Calculated properties

Calculations on CsNaCd8P6 (space group Pmmm) with MACE-MPA-0 (machine-learned potential) yield an enthalpy of formation of -0.13 eV/atom.
With PBE+U, we obtain for orthorhombic LaMnGe₂O₇ (space group Cmme, orthorhombic) a mean atomic volume of 12.6 Å3/atom.
Calculations on trigonal HfSnS₄ (space group P3m1, trigonal) with GLLB-SC yield a CBM effective mass of 0.59 m_0.
Calculations on Cs2CuSbF6 (space group P4/mmm) (at 10 GPa) with PBE0 yield a calculated VBM–CBM gap of 0.65 eV.
With DFT (r2SCAN), we obtain for orthorhombic Y₃ScIn₂N₆ (space group Pmmm, orthorhombic) (+3% biaxial strain in the (001) plane, other dimensions held) (remark: doubtful) a strain energy Es of 29.45 meV atom⁻¹.
With DFT (PBE), we obtain for Li2Co3NbO8 (space group R-3m) (-1% uniaxial strain along [1-100]) an a of 5.797 Å, a c lattice constant of 14.06 Å, a mass per unit volume of 4.976 g/cm^3, an average nearest-neighbor distance of 1.925 Å, a smallest first-neighbour distance of cobalt of 1.923 Å and a maximum first-shell Co–neighbour separation r_max of 1.951 Å.
Calculations on orthorhombic Fe₄Co₃Ni (space group Cmmm, orthorhombic) with MEAM (force field) (remark: without LO-TO splitting) yield a highest optical phonon frequency at Γ of 297 cm-1.
With DFT (r2SCAN), we obtain for trigonal ordered Hg₀.₅Zn₀.₅S (space group P3m1, trigonal) (+1.5% uniaxial strain along [11-20]) a calculated VBM–CBM gap of 0.85 eV.
Calculations on Pb2FeNbO6 (space group Pmm2) (on the lattice of Ba2FeNbO6) with WC yield an average DOS within approximately ±0.2 eV of the Fermi level of 0.205 states/eV per atom, a spin polarization P close to the Fermi level of -57.31 % and a largest atomic spin magnetic moment of 3.522 μ_B. In experiments on unstrained PbFe0.5Nb0.5O3 (alloy, rhombohedral perovskite, R3), the ordered moment is 2.55 μB (polycrystal, for Fe, 4.2 K, neutron diffraction).
With SevenNet-0+D3(BJ) (machine-learned potential), we obtain for orthorhombic CSi₃O₈ (space group Cmmm, orthorhombic) (remark: without LO-TO splitting) a highest optical phonon frequency at Γ of 1041 cm-1.
Calculations on rhombohedral LiHg₅O₃F₅ (space group R3m, rhombohedral) with SevenNet-0 (machine-learned potential) yield an enthalpy of formation of -1.10 eV/atom.
Calculations on cubic RbNbF₃ (space group Pm-3m, cubic) (-1.2% uniaxial strain along [110]) with CHGNet 0.3.0 (machine-learned potential) yield a mean atomic volume of 17.5 Å3/atom.
Calculations on rhombohedral CrNiTe₂ (space group R3m, rhombohedral) with DFT (PBE) yield an average DOS within approximately ±0.2 eV of the Fermi level of 0.787 states/eV per atom, a mean Fermi velocity ⟨vF⟩ of 3.562 10⁵ m/s, a spin polarization P close to the Fermi level of 50.15 % and a largest atomic spin magnetic moment of 3.343 μ_B.
Calculations on orthorhombic ordered Cd₀.₈Mg₀.₂Te (space group Imm2, orthorhombic) with DFT (PBE) yield a hole conductivity effective mass (directional harmonic mean) of 0.222 m_0.
With SevenNet-l3i5 (machine-learned potential), we obtain for cubic LiPt₂Ge (space group Fm-3m, cubic) a mean atomic volume of 14.2 Å3/atom.
Calculations on tetragonal ordered BaZr₀.₅Ti₀.₅O₃ (space group P4/mmm, tetragonal) (+1.2% biaxial strain in the (001) plane) with DFT (PBEsol) yield a strain energy Es of 4.061 meV atom⁻¹ and a direction-averaged in-plane stress σip (positive for tension) of 4.060 GPa.
With HSE06@PBE, we obtain for GaAlN2 (space group P-6m2) a calculated direct band gap of 3.097 eV.
With DFT (r2SCAN), we obtain for full-Heusler MnRu₂Si (+1.5% biaxial strain in the (001) plane) a calculated VBM–CBM gap of 0.00 eV.
With PBE+D3(BJ), we obtain for trigonal ordered In₀.₇₅Ga₀.₂₅Se₀.₆₂₅S₀.₃₇₅ (space group P3m1, trigonal) a CBM effective mass of 0.10 m_0.
Calculations on rhombohedral RbLuAsI (space group R3m, rhombohedral) with PBE+D3(BJ) (remark: without LO-TO splitting) yield a highest optical phonon frequency at Γ of 171 cm-1.
With DFT (PBE), we obtain for rock-salt HgTe (space group Fm-3m) an a of 6.144 Å, a mass per unit volume of 9.397 g/cm^3 and an average nearest-neighbor distance of 3.072 Å. In experiments on HgTe (zincblende, F-43m), the density is 8.21 g/cm³.
With DFT (PBEsol), we obtain for tetragonal ordered Hf₀.₅Ti₀.₅N (space group P4/mmm, tetragonal) (-1.5% biaxial strain in the (001) plane) a strain perpendicular to the (001) plane of 0.665 %.
Calculations on Au4AlGa3O8 (space group P-3m1) with revPBE+D3(BJ) yield a calculated VBM–CBM gap of 0.00 eV.
Calculations on a two-dimensional crystal of ZrSSe (+1% biaxial strain in its plane) with hybrid DFT (HSE06) (remark: doubtful) yield an ionization potential of 6.40 eV.
With r²SCAN+rVV10, we obtain for monoclinic ordered ScGa₀.₅Al₀.₅O₃ (space group Cm, monoclinic) (remark: doubtful: it includes the strain energy of another functional's geometry) an enthalpy of formation of -3.22 eV/atom.
Calculations on rutile SnO2 (space group P42/mnm) with optB88-vdW yield a mean atomic volume of 12.9 Å3/atom. When SnO2 (P42/mnm) is measured, the volume is 11.92 Å³/atom (diffraction).
With DFT (r2SCAN), we obtain for InBPAs (space group R3m) a mean atomic volume of 18.6 Å3/atom.
Calculations on monoclinic ordered ZrSe₁.₅Te₀.₅ (space group Cm, monoclinic) (-0.5% biaxial strain in the (100) plane) with r²SCAN+D3(BJ) yield a maximum first-shell Zr–neighbour separation r_max of 2.903 Å and a strain perpendicular to the (100) plane of 0.232 %.
Calculations on L11 NiCu (-1% biaxial strain in the (0001) plane) with DFT (PBEsol) (remark: doubtful) yield a total magnetic moment per atom of 0.04 μ_B/atom.
With DFT (PBE), we obtain for monoclinic CTe₃O (space group Cm, monoclinic) (remark: doubtful: it includes the strain energy of another functional's geometry) an enthalpy of formation of 0.46 eV/atom.
With DFT (r2SCAN), we obtain for HfTi2VS8 (space group P2/m) an average DOS within approximately ±0.4 eV of the Fermi level of 0.252 states/eV per atom, a spin polarization P close to the Fermi level of 78.56 % and a largest atomic spin magnetic moment of 1.402 μ_B.
Calculations on a two-dimensional crystal of ordered GeS₀.₅Se₀.₅ (+1% biaxial strain in its plane) with optB88-vdW yield an ionization potential of 5.03 eV.